Calculated properties

When cubic calcium zirconate [Pm3̄m, cubic] is calculated with DFT-HSE06, the volume is 14 Å³/atom. In the lab, it shows a volume of 12.99 Å³/atom (diffraction).